{"compound": "BiO8TbV2", "space_group": "I-4m2, No. 119", "method": "HSE06", "remark": "4f levels left out", "theoretical minimum direct energy gap [eV]": 4.54, "expt.": "BiO8TbV2 (alloy, I41/amd): band gap 2.62 eV (diffuse reflectance)"}
{"compound": "Mn3Ni9Ga3Al", "space_group": "P4/mmm", "method": "r2SCAN", "shear modulus [GPa]": 72, "tensile modulus [GPa]": 189}
{"compound": "B5Li3O10Sn", "space_group": "P-1, No. 2", "method": "HSE06", "theoretical minimum direct energy gap [eV]": 4.93, "theoretical E_g^SOC [eV]": 4.88}
{"compound": "CuMg32Pt16Sn15", "space_group": "Fmm2, No. 42", "method": "r2SCAN", "net magnetic moment μ [μB/atom]": 0.00}